DFT results

mBEEF predicts that BaMgCu intermetallic (#129) (cell parameters taken from BaMgAu) has an electronic density of states near the Fermi level (within about 0.2 eV) of 0.829 states/eV per atom.
AM05 predicts that silver cadmium aluminum telluride (AgCdAlTe3) (#8) (+1.6% biaxial strain parallel to (001)) has a computed E_gap of 0.42 eV.
OFR2 predicts that manganese platinum antimonide (MnPt2Sb) (#139) has a mean atomic volume of 16.3 Å3/atom.
GGA-PBEsol gives lead mercury tin sulfide (PbHg2SnS4) (#47) an electronic density of states near the Fermi level (within about 0.2 eV) of 0.213 states/eV per atom.
WC predicts that Ga3AlPAs3 (#25) (+3% uniaxial strain parallel to [100]) has a computed direct band gap of 0.806 eV.
rVV10 gives C2H4O2SSe (Pc) a computed E_gap of 2.74 eV.
GGA-PBEsol predicts that cesium silver cobalt chloride (Cs2AgCoCl6) (#164) (cell parameters taken from Rb2AgCoCl6) has a C33 of 29.98 GPa, a C44 of 1.67 GPa and a Poisson's ratio (Voigt–Reuss–Hill average) of 0.304.
r2SCAN+rVV10 predicts that SiGeO4 (#164) has a computed direct band gap of 4.913 eV.
r²SCAN predicts that CsCdCl2Br (P4/mmm) has a polycrystalline shear modulus in the Voigt-Reuss-Hill approximation of 16.15 GPa, a Young's modulus E in the Hill approximation of 41.79 GPa, a C11 of 60.74 GPa, a C12 of 23.38 GPa and a C13 of 18.96 GPa.
DFT-LDA gives TiNb4N5 (C2/m) (remark: doubtful: it includes the strain energy of another functional's geometry) a ΔH_f of -1.56 eV per atom.
PET-OMAD-S (machine-learned potential) predicts that Rb2LiI3Br6 (#12) has a lowest q = 0 optical phonon frequency ν_opt (minus sign if imaginary) of -96.22 cm⁻¹.
GGA-PBEsol gives calcium titanium fluoride (CaTiF5) (#12) (cell parameters taken from CaCrF5) (remark: doubtful: it relaxed to a cell whose proportions differ from the given one's by over 8%) an electronic density of states near the Fermi level (within about 0.4 eV) of 0.522 states/eV per atom and a largest single-site spin moment (m_max) of 0.582 Bohr magnetons.
r²SCAN gives gallium aluminum arsenide (Ga4AlAs5) (#82) a mean atomic volume of 22.8 Å3/atom.
HSE06+D3 gives chlorine (#64) a mean atomic volume of 31.4 Å3/atom. In experiments on Cl (Cmce), the volume is 29.12 Å³/atom (160 K, diffraction).
PBEsol+SOC gives niobium vanadium chloride (NbVCl6) (#225) an electronic density of states near the Fermi level (within about 0.2 eV) of 0.528 states/eV per atom, a largest single-site spin moment (m_max) of 2.299 Bohr magnetons and a maximum absolute site-resolved orbital moment m_orb of 0.067 Bohr magnetons.
r²SCAN gives Ni3AgPb2Bi intermetallic (#8) a mass per unit volume of 11.38 g/cc, a mean nearest-neighbor separation of 2.620 Å, a length of lattice vector a of 12.41 Å, a cell length b of 4.284 Å, a unit cell dimension c of 5.260 Å and a lattice parameter β (conventional cell) of 108.7 deg.
SOGGA gives AuAg2InSn4 intermetallic (#164) (remark: doubtful: it includes the strain energy of another functional's geometry) a ΔH_f of -0.04 eV per atom.
r2SCAN+rVV10 gives CIn4Cl6O (R3m) a m_e* of 1.16 mₑ.
GW (G₀W₀@PBE) predicts that Sn2S3Se (#8) has a computed E_gap of 1.82 eV.
GGA-PBEsol predicts that uranium zirconium oxide (UZr2O6) (#12) has a mean atomic volume of 14.0 Å3/atom.
r2SCAN+D3(BJ) predicts that Al2GeSe (#122) (-2.4% biaxial strain parallel to (001)) has a hole effective mass m_h* harmonically averaged over directions of 0.450 mₑ, an E_strained − E_unstrained of 9.213 meV atom⁻¹ and a mean in-plane normal stress in the tension-positive convention of -2.652 GPa.
WC predicts that tetragonal rutile tin dioxide (+3% biaxial (100) strain at constant perpendicular cell length) (remark: doubtful: the gap is so narrow that the bands may be crossed or inverted) has a computed direct band gap of 0.355 eV. Measurements on unstrained SnO2 (P42/mnm) find a band gap of 3.54 eV.
r²SCAN gives Hf3Cr2In3 intermetallic (#71) (remark: not the ground state) a computed E_gap of 0.00 eV.
r²SCAN predicts that WMoRuNi intermetallic (#25) (-0.8% uniaxial strain parallel to [010]) has an electronic density of states near the Fermi level (within about 0.2 eV) of 0.919 states/eV per atom, a Fermi velocity averaged over the Fermi surface of 3.497 10⁵ m/s, an E_strained − E_unstrained of 1.014 meV atom⁻¹ and a uniaxial normal stress (compression negative) of -2.864 GPa.